First-principles data

Formula  Space group  System  Functional  Remark  Result  experimental value
AgSbSe₃  Pnma  -  r2SCAN+rVV10  -  cell volume per atom 25.6 Å³/atom  -
Sb₄AsTe₇  P3̄m1  -  HSE06+D3  -  bulk modulus K at the HSE06 level 52 GPa; G_HSE06 19 GPa; Young's modulus E from the HSE06 hybrid functional 50 GPa  -
Ti₃GeN  Cmcm  -  DFT-r2SCAN  -  modulus of rigidity 107 GPa; modulus of elasticity 267 GPa  -
NiNb₂As  P2₁/m  -  DFT-r2SCAN  -  volumetric mass density 8.63 g cm⁻³; energy above the convex hull of competing phases 5 meV atom⁻¹; cohesive energy (E_coh) 5.64 eV/atom; N(EF) 0.58 per eV per atom  -
VInO₂(001) surface  C2/m  -  DFT-r2SCAN  -  specific surface energy 0.48 J m⁻²  -
PdGeS3  C2/m  Na on Pd's site  the study of a defect (r2SCAN+rVV10, against HSE06's band edges)  -  defect formation enthalpy at mid-gap EF under the growth conditions most favourable to the defect 1.30 eV  -
Hf₂Ba₃Se₇  I4/mmm  -  r2SCAN+rVV10  -  volumetric mass density 6.18 g cm⁻³; energy above the convex hull of competing phases 50 meV atom⁻¹; cohesive energy (E_coh) 5.22 eV/atom  -
MnSb₂O₆  P321  -  r2SCAN+U  with a gain too small to trust  twist rate of the spin spiral 148 ° per nm; real-space periodicity of the spiral magnetic order 24 Å; canting angle from collinear alignment of the spin spiral's closest spins that rotate relative to each other 70 °  -
LiAg  I41/amd  -  DFT-r2SCAN  -  cell volume per atom 16.4 Å³/atom  LiAg (Pm-3m): volume 15.90 Å³/atom (diffraction)
Zr3CoN  Cmcm  -  DFT-r2SCAN  -  modulus of rigidity 89 GPa; modulus of elasticity 225 GPa  -
V₄YGd₃O₁₆  C222  -  r2SCAN+U  -  calculated E_gap with SO coupling 3.38 eV  -
CuYBaSe₃(010) surface  Cmcm  -  DFT-r2SCAN  -  specific surface energy 0.59 J m⁻²  -
Zr₂UN₃  P3̄m1  -  DFT-r2SCAN  -  cell volume per atom 12.9 Å³/atom  -
SnSi₂₃  Pm3̄n  -  DFT-HSE06  -  calculated band gap 0.00 eV  -
Pd₄SrP₃  P4/mmm  -  DFT-r2SCAN  -  cell volume per atom 16.7 Å³/atom  -
NiFe₈(210) surface  I4/mmm  -  DFT-r2SCAN  -  specific surface energy 2.63 J m⁻²  -
IrPb₁₅K₈Cs₈Cl₄₈  P1  -  DFT-HSE06  -  calculated band gap 2.24 eV  -
Nd₅AsS₄  I4/m  -  DFT-r2SCAN  -  volumetric mass density 6.24 g cm⁻³; energy above the convex hull of competing phases 0 meV atom⁻¹; N(EF) 0.43 per eV per atom  -
AlGaCdTe₄  I4̄  -  HSE06+D3  -  calculated lowest direct bandgap 2.21 eV; calculated E_gap with SO coupling 1.51 eV; volumetric mass density 5.58 g cm⁻³; energy above the convex hull of competing phases 0 meV atom⁻¹  -
Al₃Sc₉N₂  P3̄m1  -  DFT-r2SCAN  -  B0 93 GPa  -
Bi4GeS7  C2/m  -  DFT-r2SCAN  -  splitting between the spin-up and spin-down conduction band minima 0.00 eV; CB to CB+1 separation ΔE at the CBM k-point 0.27 eV; minimum splitting between the top two valence bands near the VBM 0.67 eV; minimum eigenvalue of the hole effective-mass tensor 0.48 m_0; effective hole mass mh* along the direction of largest mass 1.42 m_0; abs(Ev↑ − Ev↓) 0.00 eV  -
CdAg₂SiSe₃S  Cm  -  the Wannier-Mott model (on r2SCAN's masses and permittivity)  by the Wannier-Mott model  calculated Eb of the optical-gap exciton 0.03 eV  -
Cu₇Ni₅  Cmmm  -  DFT-r2SCAN  -  volumetric mass density 9.30 g cm⁻³; energy above the convex hull of competing phases 40 meV atom⁻¹; cohesive energy (E_coh) 4.17 eV/atom; N(EF) 0.67 per eV per atom  -
monoclinic ErLiO₂  -  -  the study of doping limits (r2SCAN, against HSE06's band edges)  -  n-type doping limit below the CBM 0.57 eV; p-type dopability limit above the valence band edge 1.42 eV  -